{"compound": "Zn3Pt2K", "space_group": "P6/mmm", "method": "r²SCAN", "bulk modulus B [GPa]": 76}
{"compound": "SnS", "space_group": "Ama2", "method": "rev-vdW-DF2", "cell volume per atom [Å³ per atom]": 24.3, "lab value": "SnS (Pnma): volume 24.19 Å³/atom (diffraction)"}